B₅AlSb₆ (P3m1, #156), Sn dopant on a B site (site 3 of 5), sublattice concentration 1/20 / revPBE+D3(BJ) (remark: doubtful) / DOS near EF (about ±0.4 eV): 0.134 states/eV per atom
Ti₃Cu₂Al (Pmmn, #59) / PBE / DOS near EF (about ±0.4 eV): 0.610 states/eV per atom
HfTiW₂O₈ (P1, #1) / PBEsol / DOS near EF (about ±0.4 eV): 0.436 states/eV per atom / ΔE_mix vs. Pc HfWO₄ and Pc TiWO₄: 2.837 meV/atom
Li₃Ag₃Sn₂ (Pmm2, #25), neutral vacancy on the Sn sublattice (site 1 of 2), biaxial ε∥ = -1%, (001) plane in the ordered lattice's basis, cell size 32 atoms / PBEsol / DOS near EF (about ±0.4 eV): 0.287 states/eV per atom
MoSiC₂ (P3m1, #156), neutral C self-interstitial, periodic cell with 32 atoms / r²SCAN / DOS near EF (about ±0.4 eV): 0.320 states/eV per atom
Na3AgIn2 (Fd-3m), Cd substituting for Ag, 1 in 4 / rev-vdW-DF2 / DOS near EF (about ±0.4 eV): 0.348 states/eV per atom
ordered PtGe₀.₂₅Si₀.₇₅ (Pm, #6), As dopant on a Si site (site 2 of 3), sublattice concentration 1/12 / LDA / DOS near EF (about ±0.4 eV): 0.283 states/eV per atom
LaCuGa3 (I4mm), Ag substituting for Cu, 1 in 5 / PBEsol / DOS near EF (about ±0.4 eV): 0.322 states/eV per atom
Hf₄N₃ (I4/mmm, #139), neutral vacancy on the N sublattice (site 2 of 2), periodic cell with 35 atoms / r²SCAN+D3(BJ)-ATM+SOC / DOS near EF (about ±0.4 eV): 0.455 states/eV per atom
ordered WGe₀.₅Si₁.₅ (Aem2, #39), Al dopant on a Si site (next to 5 Si and 5 W), Al doping level: 5.56% / vdW-DF-cx / DOS near EF (about ±0.4 eV): 0.167 states/eV per atom
NbWSSe₃ (P3m1, #156), As dopant on a Se site (site 3 of 6), As doping level: 16.7% / LDA / DOS near EF (about ±0.4 eV): 0.598 states/eV per atom
CaZrPt₆B (P4mm, #99), neutral vacancy on the B sublattice, periodic cell with 36 atoms / PBEsol / DOS near EF (about ±0.4 eV): 0.305 states/eV per atom
Pt2Si (I4/mmm) / PW91 / DOS near EF (about ±0.4 eV): 0.268 states/eV per atom
ZrN (I4/mmm), neutral N vacancy, under -0.75% of biaxial strain in the (001) plane, 32-atom cell / LDA / DOS near EF (about ±0.4 eV): 0.352 states/eV per atom
Ge₇C (P3m1, #156), neutral vacancy on the C sublattice, periodic cell with 32 atoms / GFN1-xTB (tight binding) / DOS near EF (about ±0.4 eV): 0.282 states/eV per atom
Co4Al3Fe (Im-3m) / PBE (remark: doubtful: the average over energy may be far from the value at the Fermi level itself, and can even change the other way) / DOS near EF (about ±0.4 eV): 0.473 states/eV per atom / spin polarization around the Fermi energy: 29.77 %
Hf₂ReIr (Fm-3m, #225), neutral O interstitial, periodic cell with 32 atoms / PBEsol / DOS near EF (about ±0.4 eV): 0.253 states/eV per atom
NiAsSe (P2₁3, #198), P dopant on a Se site, sublattice concentration 1/8 / PBE / DOS near EF (about ±0.4 eV): 0.487 states/eV per atom
β-Co / PBE / DOS near EF (about ±0.4 eV): 1.146 states/eV per atom / spin polarization around the Fermi energy: -59.32 % / maximum atom-resolved spin moment: 1.628 μ_B [experiment: Co (cubic close-packed (fcc), nanocrystalline, Fm-3m): ordered moment = 1.8 μB (film, 21.6 nm, for Co, 300 K, SQUID magnetometry)]
YRe₂GeC (Cmcm, #63) / PBE / DOS near EF (about ±0.4 eV): 0.554 states/eV per atom
NbWS₃Se (P3m1, #156), neutral vacancy on the Se sublattice, periodic cell with 24 atoms / r²SCAN / DOS near EF (about ±0.4 eV): 0.247 states/eV per atom
InGaPSb (R3m, #160), Ge dopant on a Ga site, sublattice concentration 1/7 / LDA / DOS near EF (about ±0.4 eV): 0.194 states/eV per atom
CuGaS2 (P4/mmm), neutral Cu-on-S antisite (next to 2 Cu and 4 Ga), 32-atom cell / PBE / DOS near EF (about ±0.4 eV): 0.376 states/eV per atom
Ti₂NbTa₂C₅ (C2/m, #12) / PBEsol / DOS near EF (about ±0.4 eV): 0.316 states/eV per atom
Ca₄In₂N (I4₁/amd, #141), Se dopant on a N site, sublattice concentration 1/4 / PBE+D3 / DOS near EF (about ±0.4 eV): 0.291 states/eV per atom
Ti3ZrS8 (P2/m) / PBE+rVV10L / DOS near EF (about ±0.4 eV): 0.185 states/eV per atom
Mo₆SbS₈ (R-3, #148) / PBE / DOS near EF (about ±0.4 eV): 0.386 states/eV per atom
WN (P6₃/mmc, #194), Sb dopant on a W site (site 2 of 2), sublattice concentration 1/16 / PBE / DOS near EF (about ±0.4 eV): 0.353 states/eV per atom
Sn3Si5 (P1), neutral Si-on-Sn antisite (next to 2 Si and 2 Sn), 32-atom cell / PBEsol / DOS near EF (about ±0.4 eV): 0.148 states/eV per atom
δ-MoN (P63mc), O substituting for N (site 2 of 2), 4.17% O / PBE / DOS near EF (about ±0.4 eV): 0.398 states/eV per atom
Rh₃Ir (Pmm2, #25) / PBE (remark: doubtful) / DOS near EF (about ±0.4 eV): 1.599 states/eV per atom
PdNiZn₂ (Pmmm, #47), Cd dopant on a Pd site, sublattice concentration 1/8 / r²SCAN / DOS near EF (about ±0.4 eV): 0.320 states/eV per atom